Simulation summary

monoclinic Cd$_{2}$SeO (Cm, no. 8)
functional: r2SCAN
bulk modulus: 60 GPa

CdZn4SSe4 (I-4m2)
functional: r2SCAN
ε(0): 9.6

BaAg2SnS2Se2 (C2)
functional: PBEsol
E$_{form}$: -0.75 eV/atom

Ga2Al3Sb5 (I-4m2)
functional: r2SCAN
lattice constant a: 4.360 Å
unit-cell parameter c: 30.74 Å
D$_{calc}$: 4.712 g/cm^3
average nearest-neighbor distance ⟨d$_{NN}$⟩: 2.666 Å

orthorhombic AgCNS (Pnnm, no. 58)
functional: MACE-MPA-0 (machine-learned potential)
remark: without LO-TO splitting
highest phonon wavenumber at q = 0 (without LO–TO splitting): 2146 cm-1
expt.: AgCNS (C2/c): highest zone-centre phonon 2150 cm⁻¹ (powder, Raman)

hexagonal intermetallic TaPdCu (P$\bar{6}$m2, no. 187)
functional: MACE-MPA-0 (machine-learned potential)
lowest zone-center optical phonon frequency (negative if imaginary): 39.59 cm-1

AuInSb (P3m1)
functional: SevenNet-l3i5 (machine-learned potential)
c$_{11}$: 42.06 GPa
c$_{12}$: 44.66 GPa
c$_{13}$: 37.13 GPa
c$_{33}$: 54.32 GPa
c$_{44}$: -2.75 GPa

W3Cr (Fm-3m)
functional: SevenNet-l3i5 (machine-learned potential)
remark: without LO-TO splitting
highest phonon wavenumber at q = 0 (without LO–TO splitting): 147 cm-1